First-principles data

With HSE06, we obtain for anatase-type ZrO2 in I41/amd a theoretical band gap of 5.6 eV. In experiments on ZrO2 (phase not stated), the band gap is 5.8 eV (indirect).
Calculations on boron nitride (BN) in No. 42 (+2% strain applied along the [010] axis) with rev-vdW-DF2 yield a theoretical band gap of 3.5 eV. Measurements on unstrained BN (adamantine) find a band gap of 6.5 eV (300 K).
Calculations on the lithium copper nitride Li2CuN in No. 156 with PET-MAD-S 1.6 (machine-learned potential) yield a shear modulus (Hill average) of 38.34 GPa, a Young's modulus (Hill average) of 97.31 GPa, an elastic constant C11 of 129.2 GPa, an elastic constant C12 of 28.66 GPa, an elastic constant C13 of 28.31 GPa and an elastic constant C33 of 219.8 GPa.
Calculations on beta-YDS in No. 12 (-3% (100) biaxial strain, out-of-plane dimension fixed) with SevenNet-l3i5 (machine-learned potential) yield an energy relative to the unstrained cell of 22.63 meV/atom and a mean in-plane stress, positive in tension of -9.339 GPa.
Calculations on the calcium cadmium phosphide CaCd2P2 in No. 164 (pressure: 6 GPa) with PBEsol yield a lattice constant a of 4.160 Å, a lattice constant c of 6.684 Å, a density of 5.419 g/cm³, a mean distance to the nearest neighbour of 2.613 Å, a shortest distance from Cd to its first shell of neighbours of 2.552 Å and a longest distance from Cd to its first shell of neighbours of 3.034 Å. In experiments on CaCd2P2 (CaAl2Si2 type, P-3m1) at ambient pressure, the density is 4.87 g/cm³ (X-ray density, X-ray diffraction). In experiments on CaCd2P2 (P-3m1) at ambient pressure, a = 4.277, c = 7.031 Å (diffraction).
With PBE, we obtain for the zirconium molybdenum nitride ZrMoN2 in No. 164 (+1% (11-20) biaxial strain) (remark: doubtful) a mean Fermi velocity of 3.412 10⁵ m/s.
With PBE, we obtain for ordered Ge0.25Si0.75O2 in No. 47 a volume of 8 Å³ per atom.
With PBE, we obtain for cadmium selenite (CdSeO3) in No. 62 (+2.4% (010) biaxial strain, out-of-plane dimension fixed) a theoretical band gap of 3.2 eV.